Computed values

When Ca3Pu2TiN6 (Cm) is calculated with r2SCAN, the heat of formation is -1.48 eV/atom. When monoclinic InSb2Se4Br (C2/m) is calculated with revTPSS, the heat of formation is -0.46 eV/atom. When triclinic K6Co3Cl14 (P1) is calculated with r2SCAN+U+rVV10, the heat of formation is -1.57 eV/atom. In the lab, ErPt3 (Pm-3m) shows a formation enthalpy of -370 kJ/mol (by direct synthesis calorimetry). When cubic ErPt3 (Pm-3m) is calculated with PBE0, the heat of formation is -1.19 eV/atom. When monoclinic SrCa2Al2 (C2/m) is calculated with r2SCAN, the heat of formation is -0.16 eV/atom. When orthorhombic Sr2Ga (Cmcm) is calculated with r2SCAN, the heat of formation is -0.32 eV/atom. We ran r2SCAN+rVV10 on monoclinic CaIn2PaTe4 (P2/m) and found that its heat of formation is -0.92 eV/atom. When cubic HfPtSn (F-43m) is calculated with PBE0, the heat of formation is -1.18 eV/atom. As measured, ErCl3 (C2/m) has a formation enthalpy of -998.7 kJ/mol (298 K). We ran r2SCAN0 on monoclinic erbium chloride (C2/m) and found that its heat of formation is -2.69 eV/atom. We ran r2SCAN+rVV10 on rhombohedral terbium monobromide (R-3m) and found that its heat of formation is -1.45 eV/atom. When hexagonal erbium disilicide is calculated with r2SCAN0, the heat of formation is -0.47 eV/atom. Experiment gives SnS (Pnma) a formation enthalpy of -100 kJ/mol. We ran MS2 on alpha-SnS (Pnma) and found that its heat of formation is -0.45 eV/atom. When orthorhombic Sm4GaSbS9 (Aea2) is calculated with r2SCAN0, the heat of formation is -1.90 eV/atom. We ran r2SCAN on hexagonal Sm8CoGa3 (P6_3mc) and found that its heat of formation is -0.41 eV/atom. When half-Heusler HfPdSn (F-43m) is calculated with MS2, the heat of formation is -0.76 eV/atom. We ran r2SCAN+rVV10 on monoclinic Ba4IrPd (C2/c) and found that its heat of formation is -0.27 eV/atom.